DFT results

PBEsol predicts that bismuth incorporated on the lead sublattice (BiPb) in CdPbS2 in R-3m (1 in 7) has a calculated largest eigenvalue gap in the neighborhood of the Fermi level of 0.729 eV and a calculated highest occupied to lowest unoccupied eigenvalue gap of 0.000 eV.
PBE predicts that silicon incorporated on the phosphorus sublattice (SiP) in AlAsInP in Pmm2 (1 in 8) has a calculated largest eigenvalue gap in the neighborhood of the Fermi level of 1.062 eV and a calculated highest occupied to lowest unoccupied eigenvalue gap of 0.000 eV.
HSEsol gives a neutral As vacancy (site 5 of 6) in GaAlAs2 in P3m1 (36-atom cell) (remark: doubtful) a calculated largest eigenvalue gap in the neighborhood of the Fermi level of 0.638 eV, a net spin magnetization integrated over the cell of 1 μ_B and a largest on-site spin moment of 0.124 μ_B.
HSE03 gives zinc incorporated on the aluminum sublattice (ZnAl) (6-fold site) in Al2MgO4 in Imma (1 in 8) a calculated largest eigenvalue gap in the neighborhood of the Fermi level of 4.896 eV, a calculated highest occupied to lowest unoccupied eigenvalue gap of 0.043 eV, a net spin magnetization integrated over the cell of 0.995 μ_B and a largest on-site spin moment of 0.176 μ_B.
Experimentally, Mg0.5Zn0.5O (alloy) has a band gap of 4.5 eV (film, metastable solid solution). HSE06+D3(BJ)-ATM gives a neutral magnesium vacancy defect (VMg) in MgO2Zn in R-3m (under -1.5% of biaxial strain in the (0001) plane ({111} on the underlying cubic axes), 28-atom cell) a calculated largest eigenvalue gap in the neighborhood of the Fermi level of 4.146 eV, a calculated highest occupied to lowest unoccupied eigenvalue gap of 0.000 eV, a net spin magnetization integrated over the cell of 2 μ_B and a largest on-site spin moment of 0.210 μ_B.
Measurements on BiI (C2/m) find a band gap of 0.14 eV (ARPES on cleaved). PBE+D3(BJ) predicts that sulfur incorporated on the iodine sublattice (SI) (site 2 of 2) in beta-BiI in C2/m (1 in 12) has a calculated largest eigenvalue gap in the neighborhood of the Fermi level of 0.427 eV and a calculated highest occupied to lowest unoccupied eigenvalue gap of 0.000 eV.
r2SCAN gives antimony incorporated on the tin sublattice (SbSn) (6-fold site) in GeN8Si2Sn3 in Imm2 (1 in 6) a calculated largest eigenvalue gap in the neighborhood of the Fermi level of 0.906 eV and a calculated highest occupied to lowest unoccupied eigenvalue gap of 0.000 eV.
PBE gives Ba2O9SrTi3 in P4mm a calculated largest eigenvalue gap in the neighborhood of the Fermi level of 1.911 eV and a calculated highest occupied to lowest unoccupied eigenvalue gap of 1.911 eV.
LDA gives bromine incorporated on the chlorine sublattice (BrCl) in cubic antiperovskite ClNa3O (1 in 8) a calculated largest eigenvalue gap in the neighborhood of the Fermi level of 2.171 eV and a calculated highest occupied to lowest unoccupied eigenvalue gap of 2.171 eV.
As measured, undoped ZnO (P63mc) has a band gap of 3.3 eV (298 K). PBEsol gives F substituting for O in ZnO in P42/mnm (under +3% of biaxial strain in the (001) plane, 1 in 16) a calculated largest eigenvalue gap in the neighborhood of the Fermi level of 0.536 eV and a calculated highest occupied to lowest unoccupied eigenvalue gap of 0.000 eV.
HSE03 predicts that a neutral oxygen vacancy defect (VO) (6-fold site) in Ba3KO9Ru2 in P6_3/mmc (30-atom cell) has a calculated largest eigenvalue gap in the neighborhood of the Fermi level of 0.858 eV, a calculated highest occupied to lowest unoccupied eigenvalue gap of 0.000 eV, a net spin magnetization integrated over the cell of 10 μ_B and a largest on-site spin moment of 1.321 μ_B.
HSE03 predicts that a neutral Te vacancy (site 4 of 4) in WMo3Te8 in Imm2 (24-atom cell) (remark: doubtful: the step to a band edge, which was taken from another method's bands, may not hold here) has a calculated largest eigenvalue gap in the neighborhood of the Fermi level of 0.481 eV and a calculated highest occupied to lowest unoccupied eigenvalue gap of 0.481 eV.
LAK gives a neutral tellurium vacancy defect (VTe) (next to 6 Ge) in trigonal Bi2Ge2Te5 (36-atom cell) a calculated largest eigenvalue gap in the neighborhood of the Fermi level of 0.411 eV and a calculated highest occupied to lowest unoccupied eigenvalue gap of 0.024 eV.
PBEsol predicts that nitrogen incorporated on the sulfur sublattice (NS) (next to 1 Hg and 3 Mg) in HgMgS2 in R3m (under +1.5% of biaxial strain in the (0001) plane ({111} on the underlying cubic axes), 7.14% N) has a calculated largest eigenvalue gap in the neighborhood of the Fermi level of 0.683 eV and a calculated highest occupied to lowest unoccupied eigenvalue gap of 0.000 eV.
As measured, AlGaO3 (alloy, R-3c) has a band gap of 6.45 eV (film, XPS energy-loss onset). revPBE+D3 gives AlGaO3 in R-3 a calculated largest eigenvalue gap in the neighborhood of the Fermi level of 4.179 eV and a calculated highest occupied to lowest unoccupied eigenvalue gap of 4.179 eV.
As measured, MoS2Se2W (alloy, P63/mmc) has an optical gap of 1.74 eV (nanostructure, UV-Vis absorbance). PBE0@PBE predicts that MoS2Se2W in P3m1 has a calculated largest eigenvalue gap in the neighborhood of the Fermi level of 1.364 eV and a calculated highest occupied to lowest unoccupied eigenvalue gap of 1.364 eV.
MS2 predicts that a neutral Se-on-Sn antisite in ZrSnS3Se in P3m1 (24-atom cell) has a calculated largest eigenvalue gap in the neighborhood of the Fermi level of 1.004 eV and a calculated highest occupied to lowest unoccupied eigenvalue gap of 1.004 eV.
PBEsol gives a neutral sulfur vacancy defect (VS) in BaNa2S2 in P-3m1 (30-atom cell) a calculated largest eigenvalue gap in the neighborhood of the Fermi level of 1.792 eV and a calculated highest occupied to lowest unoccupied eigenvalue gap of 0.762 eV.
HSE06@PBE gives Au substituting for Ag in AgNO2 in Imm2 (1 in 8) a calculated largest eigenvalue gap in the neighborhood of the Fermi level of 2.499 eV and a calculated highest occupied to lowest unoccupied eigenvalue gap of 2.499 eV.
PBE gives tin incorporated on the indium sublattice (SnIn) in Al2InN3 in P3m1 (11.1% Sn) a calculated largest eigenvalue gap in the neighborhood of the Fermi level of 1.077 eV and a calculated highest occupied to lowest unoccupied eigenvalue gap of 0.000 eV.
Measurements on undoped MnF2 (rutile, P42/mnm) find a band gap of 9.0 eV. PBE predicts that a neutral Mn vacancy in rutile MnF2 in P42/mnm (24-atom cell) (remark: doubtful: the moment doesn't fit the electron count, so bands are partly filled on this k-mesh) has a calculated largest eigenvalue gap in the neighborhood of the Fermi level of 1.062 eV and a calculated highest occupied to lowest unoccupied eigenvalue gap of 0.000 eV.
HSE06 predicts that Al2Ga5Sb7 in Imm2 has a calculated largest eigenvalue gap in the neighborhood of the Fermi level of 1.162 eV and a calculated highest occupied to lowest unoccupied eigenvalue gap of 1.162 eV.
PBE+D3(BJ) predicts that zinc incorporated on the indium sublattice (ZnIn) (site 3 of 4) in In2SSe in P3m1 (1 in 16) (remark: doubtful: the moment doesn't fit the electron count, so bands are partly filled on this k-mesh) has a calculated largest eigenvalue gap in the neighborhood of the Fermi level of 0.288 eV and a calculated highest occupied to lowest unoccupied eigenvalue gap of 0.000 eV.
Measurements on O3TiZn (R-3) find a band gap of 3.06 eV. HSE06 predicts that O3TiZn in Pna2_1 has a calculated largest eigenvalue gap in the neighborhood of the Fermi level of 4.488 eV and a calculated highest occupied to lowest unoccupied eigenvalue gap of 4.488 eV.
In experiments on undoped Sb2Se1.5Te1.5 (alloy), the optical gap is 0.09 eV (optical properties). HSE06@PBE predicts that neutral interstitial oxygen (O_{i}) in Sb4Se3Te3 in P1 (30-atom cell) has a calculated largest eigenvalue gap in the neighborhood of the Fermi level of 0.801 eV and a calculated highest occupied to lowest unoccupied eigenvalue gap of 0.801 eV.
In experiments on GaSe (P63/mmc), the band gap is 1.92 eV (powder, diffuse reflectance). PBE+D4 gives beta-GaSe in P63/mmc a calculated largest eigenvalue gap in the neighborhood of the Fermi level of 0.792 eV and a calculated highest occupied to lowest unoccupied eigenvalue gap of 0.792 eV.
Measurements on Al0.4Ga0.6Sb (alloy, F-43m) find a band gap of 1.16 eV (300 K, cast ingot, p-type 8.6e17 to 2.8e18 cm-3, optical). LAK gives Al2Ga3Sb5 in Cm a calculated largest eigenvalue gap in the neighborhood of the Fermi level of 0.943 eV and a calculated highest occupied to lowest unoccupied eigenvalue gap of 0.943 eV.
HSE06@PBE gives Ga3AlP4 in P3m1 a calculated largest eigenvalue gap in the neighborhood of the Fermi level of 2.261 eV and a calculated highest occupied to lowest unoccupied eigenvalue gap of 2.261 eV.
revPBE+D3(BJ) predicts that fluorine incorporated on the oxygen sublattice (FO) in AsBBa3O3 in P6_3/mmc (5.56% F) has a calculated largest eigenvalue gap in the neighborhood of the Fermi level of 1.605 eV and a calculated highest occupied to lowest unoccupied eigenvalue gap of 0.000 eV.
PBE0@PBE gives a neutral strontium vacancy defect (VSr) in AsCaISr in Pmm2 (32-atom cell) a calculated largest eigenvalue gap in the neighborhood of the Fermi level of 2.023 eV and a calculated highest occupied to lowest unoccupied eigenvalue gap of 2.023 eV.
HSEsol predicts that Na2NiO2 in Immm has a calculated largest eigenvalue gap in the neighborhood of the Fermi level of 3.214 eV and a calculated highest occupied to lowest unoccupied eigenvalue gap of 3.214 eV.
HSE06 predicts that a neutral aluminum vacancy defect (VAl) (next to 4 As) in Al2As4Ga3Sb in Cm (30-atom cell) (remark: doubtful: the moment doesn't fit the electron count, so bands are partly filled on this k-mesh) has a calculated largest eigenvalue gap in the neighborhood of the Fermi level of 0.339 eV, a calculated highest occupied to lowest unoccupied eigenvalue gap of 0.000 eV, a net spin magnetization integrated over the cell of 1.365 μ_B and a largest on-site spin moment of 0.169 μ_B.